First-principles data

Crystal	Space group	System	Theory	Remark	Result	experiment
GeTe2 (germanium ditelluride)	I-42d, tetragonal	-	HSE12	-	theoretical minimum direct band gap 1.029 eV	-
4H-Ge	P63/mmc	(10-11) surface, 10.9 Å film, hydrogen-capped	vdW-DF2	-	theoretical minimum direct band gap 0.565 eV	-
Ba2TaN3	C2/c	(001) surface, 6.6 Å film	DFT-HSE06	-	theoretical minimum direct band gap 2.525 eV	-
Cd3Se2Te	Imm2, orthorhombic	(100)-oriented surface, 13.2 Å film	HLE17	-	theoretical minimum direct band gap 1.871 eV	-
Li2RaGeSe4	I-42m, tetragonal	(100)-oriented surface, 10.5 Å film	DFT-HSE06	-	theoretical minimum direct band gap 2.695 eV	-
KLaSSe	R3m	(11-20) surface, 8.6 Å film	DFT-HSE06	-	theoretical minimum direct band gap 3.239 eV	-
BeTlCl3	C2/m	(110) surface, 13.6 Å film	DFT-r2SCAN	-	theoretical minimum direct band gap 4.780 eV	-
Zr2Pt3Se10	C2/m	-	HSEsol+SOC	-	theoretical minimum direct band gap 0.955 eV	-
H2PbAlO2F3	P-1, triclinic	(010)-oriented surface, 11.6 Å film	DFT-HSE06	doubtful	theoretical minimum direct band gap 5.788 eV	-
ordered Mg0.5Cd0.5Te	Cm, monoclinic	-	HSE03	-	theoretical minimum direct band gap 2.131 eV	-
Ag2HfCl6	P-31m, trigonal	-	HSE06+D3	-	theoretical minimum direct band gap 4.189 eV	-
InGaWO6	P-421m, tetragonal	(100)-oriented surface, 7.0 Å film	HISS+SOC	doubtful: the cells may differ in a second way, such as a distortion that only some of them made, so their differences needn't come from the stated change	theoretical minimum direct band gap 4.753 eV	-
CsRbIn2O2	Cm, monoclinic	(010)-oriented surface, 5.3 Å film	DFT-HSE06	doubtful: the cells may differ in a second way, such as a distortion that only some of them made, so their differences needn't come from the stated change	theoretical minimum direct band gap 1.155 eV	-
Tl2HgGeTe4	I-42m, tetragonal	(100)-oriented surface, 4.2 Å film	DFT-PBEsol	-	theoretical minimum direct band gap 0.584 eV	-
YSc2N3	Pmmn	(100) surface, 4.9 Å film	DFT-HSE06	-	theoretical minimum direct band gap 0.294 eV	-
Ga2Te5 (digallium pentatelluride)	I4/m, tetragonal	-	rSCAN	-	theoretical minimum direct band gap 1.295 eV	Ga2Te5 (I4/m): smallest direct gap 1.36 eV (film, optical absorption corrected for scattering)
In2Ga4Te5Se	Cm, monoclinic	two-dimensional structure, 2 layers	HISS	-	theoretical minimum direct band gap 2.191 eV; orientationally averaged effective hole mass (harmonic average) 0.542 mₑ	-
KAsSeO6	P312, trigonal	-	DFT-HSE06	-	theoretical minimum direct band gap 5.180 eV	-
BaTiO3	P21/m	-	DFT-HSE06	-	theoretical minimum direct band gap 5.428 eV	BaTiO3 (tetragonal, P4mm): smallest direct gap 3.13 eV (single crystal, 298 K, from k^2 extrapolation, optical absorption edge)
MgZn2N2	P-3m1	(11-20) surface, 6.6 Å film	HISS	-	theoretical minimum direct band gap 2.477 eV	-
ZrS2 (zirconium disulphide)	P21/m, monoclinic	(100)-oriented surface, 4.8 Å film	DFT-HSE06	-	theoretical minimum direct band gap 1.853 eV	-
BaGaAlTe4	P4/nbm, tetragonal	(100)-oriented surface, 12.6 Å film	BEEF-vdW	-	theoretical minimum direct band gap 1.398 eV	-
CuSnSbSe3	P21/m, monoclinic	(001)-oriented surface, 8.7 Å film	HISS	-	theoretical minimum direct band gap 1.161 eV	-
Ga4GeSb2Te	I-42m, tetragonal	-	DFT-PBEsol	doubtful: the gap is so narrow that the bands may be crossed or inverted	theoretical minimum direct band gap 0.064 eV	-
GaAl4N2P3	I-4m2, tetragonal	(100)-oriented surface, 5.4 Å film	HISS	doubtful: the gap is so narrow that the bands may be crossed or inverted	theoretical minimum direct band gap 0.582 eV	-
Ga5AlN3As3	P31m, trigonal	(10-10)-oriented surface, 5.3 Å film	DFT-HSE06	-	theoretical minimum direct band gap 1.761 eV	-
Ca2W2N5	C2/m, monoclinic	(110)-oriented surface, 14.0 Å film	DFT-PBEsol	doubtful: the gap is so narrow that the bands may be crossed or inverted	theoretical minimum direct band gap 0.364 eV	-
BeTlSbCl6	P3, trigonal	two-dimensional structure, 2 layers	DFT-r2SCAN	-	theoretical minimum direct band gap 3.021 eV	-
Li3LaAs2	P-3m1, trigonal	(10-10)-oriented surface, 14.9 Å film	DFT-PBEsol	-	theoretical minimum direct band gap 0.458 eV	-
ordered BaS0.25Se0.75	R-3m, rhombohedral	(11-20)-oriented surface, 11.5 Å film	SOGGA	-	theoretical minimum direct band gap 1.503 eV	-
SrBiO2Br	P21/m	(010) surface, 8.5 Å film	DFT-PBEsol	-	theoretical minimum direct band gap 3.135 eV	-
AgC4N3 (silver(I) tricyanomethanide)	Ima2, orthorhombic	-	HSE06+D3(BJ)	-	theoretical minimum direct band gap 4.737 eV; orientationally averaged effective hole mass (harmonic average) 2.079 mₑ	-